{"formula": "NbRu₂RhAl₂", "sg": "P4mm", "xc": "MACE-MPA-0 (machine-learned potential)", "c44 [GPa]": 97.74, "Poisson's ratio (Voigt–Reuss–Hill average)": 0.330, "longitudinal sound velocity vl (polycrystalline) [km/s]": 6.081, "transverse sound velocity vt of the polycrystalline aggregate [km/s]": 3.064, "θD from the mean sound velocity [K]": 419.6}
{"formula": "MgCd3Zn2S6", "sg": "P31m", "xc": "MACE-MPA-0+D3(BJ) (machine-learned potential)", "c44 [GPa]": 15.24, "Poisson's ratio (Voigt–Reuss–Hill average)": 0.368, "longitudinal sound velocity vl (polycrystalline) [km/s]": 4.594, "transverse sound velocity vt of the polycrystalline aggregate [km/s]": 2.098, "θD from the mean sound velocity [K]": 248.5}
{"formula": "Co₃Pd₄Ni", "sg": "P6̄m2", "xc": "MACE-MPA-0 (machine-learned potential)", "c44 [GPa]": 53.52, "Poisson's ratio (Voigt–Reuss–Hill average)": 0.333}
{"formula": "HfTi₂MoN₄", "sg": "P3̄m1", "xc": "PET-OMAD-S (machine-learned potential)", "c44 [GPa]": 169.7, "Poisson's ratio (Voigt–Reuss–Hill average)": 0.255, "longitudinal sound velocity vl (polycrystalline) [km/s]": 7.482, "transverse sound velocity vt of the polycrystalline aggregate [km/s]": 4.291, "θD from the mean sound velocity [K]": 655.6}
{"formula": "BiBr₃", "sg": "R3̄", "xc": "rVV10", "c44 [GPa]": 6.65, "Poisson's ratio (Voigt–Reuss–Hill average)": 0.296}
{"formula": "PbSn2Se2Te", "sg": "P3m1", "xc": "PBEsol", "c44 [GPa]": 49.33, "Poisson's ratio (Voigt–Reuss–Hill average)": 0.251, "longitudinal sound velocity vl (polycrystalline) [km/s]": 3.603, "transverse sound velocity vt of the polycrystalline aggregate [km/s]": 2.076, "θD from the mean sound velocity [K]": 224.7}
{"formula": "Hf₄GePN₂", "sg": "P6̄m2", "xc": "PET-MAD-S 1.6 (machine-learned potential)", "c44 [GPa]": 166.6, "Poisson's ratio (Voigt–Reuss–Hill average)": 0.227, "longitudinal sound velocity vl (polycrystalline) [km/s]": 5.435, "transverse sound velocity vt of the polycrystalline aggregate [km/s]": 3.232, "θD from the mean sound velocity [K]": 432.5}
{"formula": "zircon-type YbAsO₄", "xc": "r²SCAN", "c44 [GPa]": 77.49, "Poisson's ratio (Voigt–Reuss–Hill average)": 0.305, "longitudinal sound velocity vl (polycrystalline) [km/s]": 6.059, "transverse sound velocity vt of the polycrystalline aggregate [km/s]": 3.211, "θD from the mean sound velocity [K]": 460.1}
{"formula": "FrZnAs", "sg": "P6̄m2", "xc": "PBEsol", "c44 [GPa]": 13.04, "Poisson's ratio (Voigt–Reuss–Hill average)": 0.241, "longitudinal sound velocity vl (polycrystalline) [km/s]": 3.042, "transverse sound velocity vt of the polycrystalline aggregate [km/s]": 1.778, "θD from the mean sound velocity [K]": 187.6}
{"formula": "Sc₆ZnBi₂", "sg": "P6̄2m", "xc": "SevenNet-l3i5 (machine-learned potential)", "c44 [GPa]": 29.32, "Poisson's ratio (Voigt–Reuss–Hill average)": 0.336, "longitudinal sound velocity vl (polycrystalline) [km/s]": 3.898, "transverse sound velocity vt of the polycrystalline aggregate [km/s]": 1.936, "θD from the mean sound velocity [K]": 224.6}
{"formula": "Cs₅HF₄", "sg": "I4/m", "xc": "PET-MAD-S 1.6 (machine-learned potential)", "c44 [GPa]": 7.39, "Poisson's ratio (Voigt–Reuss–Hill average)": 0.273, "longitudinal sound velocity vl (polycrystalline) [km/s]": 2.809, "transverse sound velocity vt of the polycrystalline aggregate [km/s]": 1.569, "θD from the mean sound velocity [K]": 171.5}
{"formula": "LaPdGeN", "sg": "P4/nmm", "xc": "PET-MAD-S 1.6 (machine-learned potential)", "c44 [GPa]": 63.20, "Poisson's ratio (Voigt–Reuss–Hill average)": 0.323, "longitudinal sound velocity vl (polycrystalline) [km/s]": 4.747, "transverse sound velocity vt of the polycrystalline aggregate [km/s]": 2.428, "θD from the mean sound velocity [K]": 312.3}
{"formula": "La₆IrSn₂", "sg": "P6̄2m", "xc": "PET-OMat-S (machine-learned potential)", "c44 [GPa]": 20.25, "Poisson's ratio (Voigt–Reuss–Hill average)": 0.367, "longitudinal sound velocity vl (polycrystalline) [km/s]": 2.995, "transverse sound velocity vt of the polycrystalline aggregate [km/s]": 1.372, "θD from the mean sound velocity [K]": 145.7}
{"formula": "Zr₃RhCo₂Ga₃", "sg": "P6̄2m", "xc": "PET-OMat-S (machine-learned potential)", "c44 [GPa]": 89.70, "Poisson's ratio (Voigt–Reuss–Hill average)": 0.309, "longitudinal sound velocity vl (polycrystalline) [km/s]": 5.312, "transverse sound velocity vt of the polycrystalline aggregate [km/s]": 2.795, "θD from the mean sound velocity [K]": 368.2}
{"formula": "SnHgS₂", "sg": "P3̄m1", "xc": "rev-vdW-DF2", "c44 [GPa]": 6.25, "Poisson's ratio (Voigt–Reuss–Hill average)": 0.265}
{"formula": "ordered Mg₀.₅Zn₀.₅Sc", "sg": "Fm3̄m", "xc": "PBEsol", "c44 [GPa]": 62.90, "Poisson's ratio (Voigt–Reuss–Hill average)": 0.254, "longitudinal sound velocity vl (polycrystalline) [km/s]": 5.553, "transverse sound velocity vt of the polycrystalline aggregate [km/s]": 3.188, "θD from the mean sound velocity [K]": 388.5}
{"formula": "Ruddlesden-Popper SrSm₂Al₂O₇", "xc": "MACE-MPA-0 (machine-learned potential)", "c44 [GPa]": 121.3, "Poisson's ratio (Voigt–Reuss–Hill average)": 0.251, "measured": "Poisson's ratio 0.223 (polycrystal, sound velocity)"}
{"formula": "LaRhGa₄Ge₂", "sg": "P4/mmm", "xc": "HSE06", "c44 [GPa]": 39.18, "longitudinal sound velocity vl (polycrystalline) [km/s]": 4.257}
{"formula": "Pb2Sn2SeTe3", "sg": "R3m", "xc": "PET-OMat-S (machine-learned potential)", "c44 [GPa]": 10.45, "Poisson's ratio (Voigt–Reuss–Hill average)": 0.328}
{"formula": "HfTa₄Nb₅", "sg": "P4/mmm", "xc": "PET-OMat-S (machine-learned potential)", "c44 [GPa]": 12.83, "Poisson's ratio (Voigt–Reuss–Hill average)": 0.441, "longitudinal sound velocity vl (polycrystalline) [km/s]": 3.880, "transverse sound velocity vt of the polycrystalline aggregate [km/s]": 1.258, "θD from the mean sound velocity [K]": 160.8}
{"formula": "LaRu₂Si₂N", "sg": "I4/mmm", "xc": "PET-OMat-S (machine-learned potential)", "c44 [GPa]": 53.02, "Poisson's ratio (Voigt–Reuss–Hill average)": 0.350}
{"formula": "CaAgCuSi2", "sg": "I-4m2", "xc": "PET-OMat-S (machine-learned potential)", "c44 [GPa]": 52.32, "Poisson's ratio (Voigt–Reuss–Hill average)": 0.277, "longitudinal sound velocity vl (polycrystalline) [km/s]": 5.317, "transverse sound velocity vt of the polycrystalline aggregate [km/s]": 2.953, "θD from the mean sound velocity [K]": 374.5}
{"formula": "RbLi₂InCl₆", "sg": "R3̄", "xc": "PET-OMAD-S+D3(BJ) (machine-learned potential)", "c44 [GPa]": 6.98, "Poisson's ratio (Voigt–Reuss–Hill average)": 0.281, "longitudinal sound velocity vl (polycrystalline) [km/s]": 3.406, "transverse sound velocity vt of the polycrystalline aggregate [km/s]": 1.880, "θD from the mean sound velocity [K]": 211.1}
{"formula": "ZrNb₄TaGe₄", "sg": "P4/m", "xc": "SevenNet-l3i5 (machine-learned potential)", "c44 [GPa]": 78.06, "Γ-point frequency of the computational cell's topmost phonon branch [cm-1]": 258.4, "enthalpy of mixing ΔH_mix from the P4/m end members Zr₅TaGe₄ and Nb₅TaGe₄ [meV atom⁻¹]": 17.58, "Poisson's ratio (Voigt–Reuss–Hill average)": 0.313, "longitudinal sound velocity vl (polycrystalline) [km/s]": 5.242, "transverse sound velocity vt of the polycrystalline aggregate [km/s]": 2.736}
{"formula": "MoNi₂Zn", "sg": "P4/mmm", "xc": "PET-OMat-S (machine-learned potential)", "c44 [GPa]": 121.7, "Poisson's ratio (Voigt–Reuss–Hill average)": 0.304, "longitudinal sound velocity vl (polycrystalline) [km/s]": 5.685, "transverse sound velocity vt of the polycrystalline aggregate [km/s]": 3.014, "θD from the mean sound velocity [K]": 431.2}
{"formula": "RbLi₂BiCl₆", "sg": "R3̄", "xc": "MACE-MPA-0 (machine-learned potential)", "c44 [GPa]": 4.79, "Poisson's ratio (Voigt–Reuss–Hill average)": 0.294, "longitudinal sound velocity vl (polycrystalline) [km/s]": 2.881, "transverse sound velocity vt of the polycrystalline aggregate [km/s]": 1.555, "θD from the mean sound velocity [K]": 164.3}
{"formula": "GeBiTe₃", "sg": "P3̄1m", "xc": "PET-MAD-S 1.6+D3(BJ) (machine-learned potential)", "c44 [GPa]": 11.18, "Poisson's ratio (Voigt–Reuss–Hill average)": 0.269}
{"formula": "Y3Mg2Ga", "sg": "C2/m", "xc": "SevenNet-l3i5 (machine-learned potential)", "c44 [GPa]": 14.83, "Poisson's ratio (Voigt–Reuss–Hill average)": 0.335, "longitudinal sound velocity vl (polycrystalline) [km/s]": 4.143, "transverse sound velocity vt of the polycrystalline aggregate [km/s]": 2.063, "θD from the mean sound velocity [K]": 234.2}
{"formula": "Sc₃Pt₂In", "sg": "P4/mmm", "xc": "PET-OMat-S (machine-learned potential)", "c44 [GPa]": 49.62, "Poisson's ratio (Voigt–Reuss–Hill average)": 0.321, "longitudinal sound velocity vl (polycrystalline) [km/s]": 4.128, "transverse sound velocity vt of the polycrystalline aggregate [km/s]": 2.118, "θD from the mean sound velocity [K]": 261.7}
{"formula": "Co₂PtNi", "sg": "I4/mmm", "xc": "EAM (force field)", "c44 [GPa]": 92.00, "Poisson's ratio (Voigt–Reuss–Hill average)": 0.366, "longitudinal sound velocity vl (polycrystalline) [km/s]": 4.560, "transverse sound velocity vt of the polycrystalline aggregate [km/s]": 2.099, "θD from the mean sound velocity [K]": 309.7}
{"formula": "BaBePH", "sg": "P3m1", "xc": "HSE06", "c44 [GPa]": 53.79, "Poisson's ratio (Voigt–Reuss–Hill average)": 0.198, "longitudinal sound velocity vl (polycrystalline) [km/s]": 5.374, "transverse sound velocity vt of the polycrystalline aggregate [km/s]": 3.296, "θD from the mean sound velocity [K]": 420.1}
{"formula": "HfPtZn", "sg": "P-62m", "xc": "SevenNet-0 (machine-learned potential)", "c44 [GPa]": 25.37, "Poisson's ratio (Voigt–Reuss–Hill average)": 0.448}